DFT results

Compound & Symmetry & measured & Theory & Total magnetic moment per atom [μB per atom] \\
\hline
SrMgAl & P-62m & - & r2SCAN & 0.0 \\
GaSeBr & Pnma & - & r²SCAN+rVV10 & 0.0 \\
barium antimonide (BaSb) & No. 12 & - & r²SCAN+rVV10 & 0.0 \\
lanthanum bismuth oxide (LaBiO$_{3}$) & No. 161 & - & HSE06 & 0.0 \\
LaPd6Bi & Fm-3m & - & r2SCAN & 0.0 \\
Cs$_{4}$SiSe$_{4}$ & No. 121 & - & PBE & 0.0 \\
scandium osmium boride (Sc$_{2}$OsB$_{2}$) & No. 127 & - & r2SCAN & 0.0 \\
KAl(CO$_{3}$)$_{2}$ & No. 167 & - & r²SCAN+rVV10 & 0.0 \\
cadmium indium oxide & No. 91 & - & r2SCAN & 0.0 \\
scandium titanium nitride (ScTiN$_{2}$) & No. 141 & - & PBE & 0.0 \\
layered double perovskite BaLaCo$_{2}$O$_{6}$ & - & saturation moment per atom = 0.3 μB (5 K, SQUID magnetometry) & r2SCAN & 0.5 \\
lanthanum zinc platinum oxide (La$_{2}$ZnPtO$_{6}$) & No. 148 & - & HSE06 & 0.0 \\
Fe3InN & Pm-3m & - & r2SCAN & 0.0 \\
NaB6 & Pm-3m & - & PBE & 0.0 \\
BiSiS3 & P21/c & - & r²SCAN+rVV10 & 0.0 \\
Cs$_{2}$AuTl intermetallic & No. 225 & - & PBE & 0.0 \\